Calculated properties

At the r²SCAN level, Zn2MgTe3 (space group #156) shows a bulk modulus of 45 GPa. At the r²SCAN level, ZnCdSe2 (space group #156) shows a bulk modulus of 57 GPa. According to PET-MAD-S 1.6 (machine-learned potential), Ge4C (space group #119) has a bulk modulus of 98 GPa. At the PBE level, TaLiO3 (space group #63) shows a bulk modulus of 69 GPa. Experiment gives TaLiO3 (trigonal, R3c) a bulk modulus of 126.36 GPa (298 K, adiabatic, Hill average of single-crystal elastic constants). According to PBE, 3C-Ag has a bulk modulus of 91 GPa. As measured, it has a bulk modulus of 103.8 GPa (300 K, adiabatic). At the PET-OMat-S (machine-learned potential) level, SnPtCuAg (space group #216) shows a bulk modulus of 121 GPa. At the PBE level, InGaSbAs (space group I212121) shows a bulk modulus of 46 GPa. According to Stillinger-Weber (force field), Zn2CdS2Te (space group #156) has a bulk modulus of 88 GPa. At the PBE+D3(BJ) level, CdSnO3 (space group R32) shows a bulk modulus of 144 GPa. In experiments on CdSnO3 (phase not stated), the bulk modulus is 185 GPa. At the SevenNet-l3i5+D3(BJ) (machine-learned potential) level, GaCu2ScO4 (space group #12) shows a bulk modulus of 147 GPa. According to PBE+D3(BJ), HfS2 (space group #186) has a bulk modulus of 41 GPa. In the lab, HfS2 (P-3m1) shows a bulk modulus of 31.9 GPa. According to PET-MAD-S 1.6 (machine-learned potential), GaIn4P2As3 (space group #160) has a bulk modulus of 61 GPa.